With DFT (LDA), we obtain for As<sub>Te</sub> (site 3 of 3) in ordered MoSe<sub>0.5</sub>Te<sub>1.5</sub> (P3m1, no. 156) (16.7% As) a theoretical gap between filled and empty levels of 0.000 eV.
With DFT (r2SCAN), we obtain for neutral V<sub>O</sub> in NiO (nickel oxide) (P4<sub>2</sub>/mmc, no. 131) (32-atom cell) a theoretical gap between filled and empty levels of 0.000 eV.
In the lab, GaTe0.5Se0.5 (alloy, monoclinic, C2/m) shows a band gap of 1.8 eV (nanostructure, photoluminescence). Calculations on neutral H<sub>i</sub> in ordered GaTe<sub>0.5</sub>Se<sub>0.5</sub> (P-6m2, no. 187) (32-atom cell) with PBE+D3(BJ) yield a theoretical gap between filled and empty levels of 0.000 eV and a theoretical widest gap near the Fermi level of 0.216 eV.
Calculations on Si substituting for Sb (site 1 of 3) in BiSb3Se6 (Cm) (1 in 9) with rev-vdW-DF2 yield a theoretical gap between filled and empty levels of 0.000 eV and a theoretical widest gap near the Fermi level of 0.208 eV.
Calculations on a vanadium atom occupying a Mo lattice site (next to 6 Se) in MoSeTe (P-6m2, no. 187) (12.5% V) with rev-vdW-DF2 yield a theoretical gap between filled and empty levels of 0.000 eV.
With DFT (PBE), we obtain for Al<sub>6</sub>PN<sub>2</sub>As<sub>3</sub> (P31m, no. 157) a theoretical gap between filled and empty levels of 0.000 eV.
With DFT (PBEsol), we obtain for neutral V<sub>Si</sub> (site 4 of 5) in ordered Si<sub>0.5</sub>Ge<sub>0.5</sub> (Imm2, no. 44) (50-atom cell) a theoretical gap between filled and empty levels of 0.000 eV.
With hybrid DFT (HSE06), we obtain for Co<sub>Fe</sub> in löllingite (iron diarsenide) (1 in 8) (remark: doubtful: the run may have ended in a false, metastable or unconverged electronic or spin state) a theoretical gap between filled and empty levels of 0.000 eV, a net spin moment of the cell of 1 μB and a largest spin moment on one atom of 1.029 μB.
With optB88-vdW, we obtain for HfSe2 (P-3m1) (under -1.5% of biaxial strain in the (0001) plane) a theoretical gap between filled and empty levels of 0.161 eV.
Calculations on Ge substituting for Ga in CuAu-I ordered InGaAs2 (P-4m2) (under +1.5% of biaxial strain in the (001) plane, 25% Ge) with DFT (PBE) yield a theoretical gap between filled and empty levels of 0.000 eV.
With PBE+D3(BJ), we obtain for a neutral P-on-As antisite in Ga3PAsSb (P3m1) (24-atom cell) a theoretical gap between filled and empty levels of 0.000 eV.
Calculations on neutral Sb<sub>i</sub> in Bi<sub>5</sub>SbSeTe<sub>5</sub> (P3m1, no. 156) (36-atom cell) with PBE+D3 yield a theoretical gap between filled and empty levels of 0.000 eV.
With HSE06@PBE, we obtain for neutral V<sub>S</sub> (site 2 of 3) in a sheet of ordered Sn<sub>0.75</sub>Si<sub>0.25</sub>S<sub>2</sub> (24-atom cell) a theoretical gap between filled and empty levels of 1.173 eV.
With PBE0, we obtain for O<sub>N</sub> in Li<sub>5</sub>NCl<sub>2</sub> (R-3m, no. 166) (1 in 4) a theoretical gap between filled and empty levels of 0.000 eV.
With DFT (PBEsol), we obtain for Fe<sub>Ga</sub> in GaAs (gallium arsenide) (P3m1, no. 156) (1 in 18) (remark: doubtful: the moment doesn't fit the electron count, so bands are partly filled on this k-mesh) a theoretical gap between filled and empty levels of 0.000 eV.
With hybrid DFT (HSE06), we obtain for N<sub>O</sub> in wurtzite magnesium oxide (P6<sub>3</sub>mc, no. 186) (6.25% N) a theoretical gap between filled and empty levels of 2.609 eV, a net spin moment of the cell of 1 μB and a largest spin moment on one atom of 0.538 μB.
With DFT (PBEsol), we obtain for neutral Cd<sub>Mg</sub> in MgCd<sub>3</sub>Zn<sub>2</sub>O<sub>6</sub> (P3m1, no. 156) (48-atom cell) a theoretical gap between filled and empty levels of 0.000 eV.
Calculations on a neutral As interstitial in In2GaPAs2 (P3m1) (24-atom cell) with DFT (PBE) yield a theoretical gap between filled and empty levels of 0.000 eV.
Calculations on B substituting for C (next to 4 Si) in Si2C3 (R-3m) (16.7% B) with RPBE yield a theoretical gap between filled and empty levels of 0.000 eV.
With r2SCAN+D3(BJ), we obtain for ordered MoS<sub>0.25</sub>SeTe<sub>0.75</sub> (P3m1, no. 156) a theoretical gap between filled and empty levels of 0.043 eV.
Calculations on neutral O<sub>i</sub> in ordered InAs<sub>0.8</sub>Sb<sub>0.2</sub> (Cm, no. 8) (30-atom cell) with WC yield a theoretical gap between filled and empty levels of 0.000 eV.
Calculations on neutral V<sub>Mg</sub> (site 3 of 3) in ordered MgSe<sub>0.4</sub>Te<sub>0.6</sub> (C2/m, no. 12) (40-atom cell) with PBE0 yield a theoretical gap between filled and empty levels of 0.947 eV and a largest spin moment on one atom of 0.166 μB.
With DFT (PBE), we obtain for neutral V<sub>P</sub> (site 2 of 2) in ordered InP<sub>0.5</sub>As<sub>0.25</sub>Sb<sub>0.25</sub> (R3m, no. 160) (32-atom cell) a theoretical gap between filled and empty levels of 0.000 eV.
Calculations on Sn<sub>Ti</sub> in ordered Hf<sub>0.5</sub>Ti<sub>0.5</sub>S<sub>2</sub> (P-3m1, no. 164) (1 in 4) with r2SCAN+D3(BJ) yield a theoretical gap between filled and empty levels of 0.000 eV.
With DFT (PBEsol), we obtain for ordered In<sub>0.5</sub>Ga<sub>0.5</sub>P<sub>0.5</sub>As<sub>0.5</sub> (R3m, no. 160) a theoretical gap between filled and empty levels of 0.127 eV.
With DFT (r2SCAN), we obtain for As substituting for Te (site 2 of 3) in Cd5HgS3Te3 (P3m1) (1 in 9) a theoretical gap between filled and empty levels of 0.000 eV.
Calculations on In<sub>3</sub>Sb<sub>2</sub>As (P2<sub>1</sub>, no. 4) with HSE06+D3(BJ) yield a theoretical gap between filled and empty levels of 0.101 eV.
With DFT (LDA), we obtain for neutral Te<sub>i</sub> in BiSbSeTe<sub>2</sub> (P1, no. 1) (30-atom cell) a theoretical gap between filled and empty levels of 0.053 eV.
With DFT (PBE), we obtain for a neutral Ge vacancy (site 5 of 6) in Ge5Si (R3) (24-atom cell) a theoretical gap between filled and empty levels of 0.000 eV.
With DFT (r2SCAN), we obtain for ordered HgS<sub>0.6</sub>Te<sub>0.4</sub> (Cm, no. 8) a theoretical gap between filled and empty levels of 0.000 eV.
With DFT (PBE), we obtain for Te<sub>As</sub> (site 2 of 4) in In<sub>5</sub>AlP<sub>2</sub>As<sub>4</sub> (Pm, no. 6) (1 in 8) a theoretical gap between filled and empty levels of 0.000 eV.
Calculations on neutral O<sub>i</sub> in Li<sub>2</sub>CuSb (F-43m, no. 216) (32-atom cell) with SCAN yield a theoretical gap between filled and empty levels of 0.190 eV.